Simulation summary

[r²SCAN+D4] ordered In0.5Ga0.5Se (R3m, No. 160): m_e* = 0.11 m0
[PBEsol] 4H-GeC (P6_3mc, No. 186), P63mc before relaxation: E_f = 0.4 eV per atom
[PBE] NiVAs2 (Pmn2_1, No. 31), uniaxial [100] strain of +1.6%: total magnetic moment per atom = 0.3 μB per atom
[PBE] Dy2Mn6P5 (I4/mmm): E_f = -0.8 eV per atom
[PET-OMat-S (machine-learned potential)] TaCrP8 (C2, No. 5) (remark: without LO-TO splitting): maximum zone-center phonon frequency (no LO-TO splitting) = 497 cm^-1
[PBE+D3(BJ)] ordered WSe1.25Te0.75 (P3m1, No. 156), biaxially strained by +0.75% in the (0001) plane: atomic volume = 22 A^3/atom
[PBEsol] Hf2ZrCN2 (I4mm, No. 107): ρλ product along [001] = 14.77 10⁻¹⁶ Ω m²
[LDA] HfPdSi (Pnma, No. 62), under 10 GPa pressure: atomic volume = 15 A^3/atom [lab value: HfPdSi (Pnma) at ambient pressure: volume 16.05 Å³/atom (diffraction)]
[RPBE] HfN (F-43m, No. 216) (remark: doubtful: it includes the strain energy of another functional's geometry): E_f = -1.5 eV per atom [lab value: HfN (Fm-3m): formation enthalpy -373.6 kJ/mol (298 K, Kubaschewski thermochemical tables)]
[PBE] In2ScAlN4 (Cm, No. 8), uniaxial [100] strain of +2%: atomic volume = 14 A^3/atom
[LDA] Al2GaAs3 (P3m1, No. 156): atomic volume = 22 A^3/atom
[PET-MAD-S 1.6 (machine-learned potential)] Ge2Sn9C (P3m1): wavenumber of the lowest-lying optical phonon at the Brillouin zone centre (negative if imaginary) = 20.79 cm^-1
[PBEsol] CSi5N8 (F-43m, No. 216): calculated minimum direct energy gap = 1.984 eV
[SevenNet-l3i5 (machine-learned potential)] chalcopyrite CuGaSe2 (I-42d), at 2 GPa: atomic volume = 22 A^3/atom [lab value: CuGaSe2 (I-42d) at ambient pressure: volume 21.76 Å³/atom (293 K, diffraction)]
[LDA] AuGaAl2Sb4 (Cm, No. 8): N(E) within ~0.2 eV of E_F = 0.396 states/eV per atom
[r2SCAN] NbP (Fm-3m, No. 225): N(E) within ~0.2 eV of E_F = 0.761 states/eV per atom
[PBE] Sc2InBN4 (P2/m, No. 10): m_h* (harmonic average over directions) = 0.620 m0
[PBE+U] Pb3ZrSn2O9 (Cmmm, No. 65) (remark: doubtful): m_h* (harmonic average over directions) = 1.758 m0
[PBE] GaY2BN4 (P3m1, No. 156): m_e* = 0.21 m0
[PBEsol] MgO, sheet: electron affinity χ = 2.0 eV
[PBEsol] CaMn2As2 (P-3m1, No. 164), biaxially strained by -2% in the (0001) plane: total magnetic moment per atom = 0.0 μB per atom
[PBE0] ordered Sn0.75Ge0.25O2 (I-42m, No. 121): calculated minimum direct energy gap = 3.461 eV
[LDA] theta-Al2O3: calculated minimum direct energy gap = 4.677 eV [lab value: Al2O3 (α, R-3c): band gap 8.7 eV (single crystal)]
[MACE-MPA-0 (machine-learned potential)] FeInO3 (R32): atomic volume = 12 A^3/atom [lab value: FeInO3 (P63/mmc): volume 11.67 Å³/atom (296 K, diffraction)]
[PBEsol] LaAlO3 (I4/mcm, No. 140), +3% [110]/[001] shear strain: calculated energy gap = 3.7 eV [lab value: unstrained LaAlO3 (R-3c): band gap 5.6 eV (single crystal, optical measurement)]
[PBE] KTiO3 (P4mm, No. 99): E_f = -2.2 eV per atom
[PBE] TaNb3C2N2 (C2/m), +3% biaxial strain in the (100) plane: distance from niobium to the furthest atom in its first coordination sphere = 2.309 Å, perpendicular strain ε_⊥ along the (100) normal = -2.423 %
[PBE] PdNiGeSi (Pmn2_1, No. 31), under biaxial strain of +4.5% in the (001) plane, other dimensions fixed: mean nearest-neighbor separation = 2.443 Å, d_min(Pd–first shell) = 2.390 Å, distance from palladium to the furthest atom in its first coordination sphere = 3.105 Å
[Stillinger-Weber (force field)] HgZnSe2 (P3m1), -1.6% biaxial strain in the (10-10) plane: atomic volume = 25 A^3/atom
[PBE] Li2TaNbO6 (R3) (remark: doubtful): m_e* = 1.43 m0
[r2SCAN] InAl2As2Sb (Imm2): m_h* (harmonic average over directions) = 0.178 m0
[PBE] ScGaZnO4 (R3m, No. 160): wavenumber of the lowest-lying optical phonon at the Brillouin zone centre (negative if imaginary) = 99.12 cm^-1